{"compound": "CdTe₅", "space_group": "Pmna, #53", "method": "PBE+D4", "average volume per atom [Å^3/atom]": 31.7}
{"compound": "TaNbC₂", "space_group": "Imma, #74", "method": "r²SCAN", "average volume per atom [Å^3/atom]": 11.2}
{"compound": "Ba₂TiSnO₆", "space_group": "P4/mmm, #123", "system": "-2% biaxial strain in the (001) plane", "method": "GGA-PBE", "average volume per atom [Å^3/atom]": 13.5}
{"compound": "AlBN2", "space_group": "R3m", "system": "+1% biaxial strain in the (0001) plane", "method": "GGA-PBEsol", "average volume per atom [Å^3/atom]": 8.3}
{"compound": "β-SiBr₄", "measured": "volume = 33.91 Å³/atom (147 K, diffraction)", "method": "r2SCAN+D3(BJ)", "average volume per atom [Å^3/atom]": 33.4}
{"compound": "CuP2", "space_group": "P21/c", "measured": "volume = 16.14 Å³/atom (diffraction)", "method": "r²SCAN", "average volume per atom [Å^3/atom]": 16.0}
{"compound": "CsCl-type TiRu", "measured": "volume = 14.42 Å³/atom (diffraction)", "method": "PET-OMat-S (machine-learned potential)", "average volume per atom [Å^3/atom]": 14.6}
{"compound": "In2TeSe", "space_group": "P63mc", "method": "LDA", "average volume per atom [Å^3/atom]": 30.7}
{"compound": "TlAsGe₂N₄", "space_group": "I4̄, #82", "system": "at 4 GPa", "method": "GGA-PBEsol", "average volume per atom [Å^3/atom]": 13.3}
{"compound": "4H-SiC", "system": "+0.75% biaxial strain in the (0001) plane", "measured": "unstrained SiC (R3m): volume = 10.35 Å³/atom (diffraction)", "method": "GFN1-xTB (tight binding)", "average volume per atom [Å^3/atom]": 11.4}
{"compound": "Ru₂P", "space_group": "Fm3̄m, #225", "measured": "Ru2P (Pnma): volume = 13.09 Å³/atom (diffraction)", "method": "GGA-PBEsol", "average volume per atom [Å^3/atom]": 13.8}
{"compound": "CoPtB", "space_group": "Ima2, #46", "method": "MACE-MPA-0 (machine-learned potential)", "average volume per atom [Å^3/atom]": 10.6}
{"compound": "CoPd₃", "space_group": "P6₃/mmc, #194", "method": "PET-OMat-S (machine-learned potential)", "average volume per atom [Å^3/atom]": 14.4}
{"compound": "Ge-I", "system": "at 2.5 GPa", "measured": "Ge (Fd-3m) at ambient pressure: volume = 22.63 Å³/atom (298 K, diffraction)", "method": "GFN1-xTB (tight binding)", "average volume per atom [Å^3/atom]": 23.6}
{"compound": "Na₃TaNb₂O₉", "space_group": "Cmmm, #65", "method": "SevenNet-0 (machine-learned potential)", "average volume per atom [Å^3/atom]": 12.8}
{"compound": "Ti₂WPtSi₄", "space_group": "Pm, #6", "method": "GGA-PBE", "average volume per atom [Å^3/atom]": 15.1}
{"compound": "Hf₂ZrGeSe₈", "space_group": "R3m, #160", "method": "MACE-MPA-0 (machine-learned potential)", "average volume per atom [Å^3/atom]": 22.1}
{"compound": "Ge₂BiSbTe₅", "space_group": "P1, #1", "system": "P1 order with 33% unlike pairs", "method": "SevenNet-l3i5 (machine-learned potential)", "average volume per atom [Å^3/atom]": 33.2}
{"compound": "Pb₆SeS₅", "space_group": "C2/m, #12", "system": "-0.75% biaxial strain in the (010) plane", "method": "LDA", "average volume per atom [Å^3/atom]": 24.7}
{"compound": "HgZnSe₂", "space_group": "P3m1, #156", "system": "P3m1 order with 12% unlike pairs", "method": "PET-MAD-S 1.6 (machine-learned potential)", "average volume per atom [Å^3/atom]": 26.1}
{"compound": "Ta4Ge3C", "space_group": "P-43m", "method": "GGA-PBEsol", "average volume per atom [Å^3/atom]": 21.1}
{"compound": "RuCoSi₄", "space_group": "R3̄m, #166", "system": "at 1.5 GPa", "method": "CHGNet 0.3.0 (machine-learned potential)", "average volume per atom [Å^3/atom]": 13.8}
{"compound": "Fe3Si", "space_group": "Fm-3m", "measured": "volume = 11.34 Å³/atom (diffraction)", "method": "r²SCAN", "remark": "doubtful", "average volume per atom [Å^3/atom]": 11.1}
{"compound": "SiSn", "space_group": "P3m1, #156", "method": "PET-MAD-S 1.6 (machine-learned potential)", "average volume per atom [Å^3/atom]": 27.3}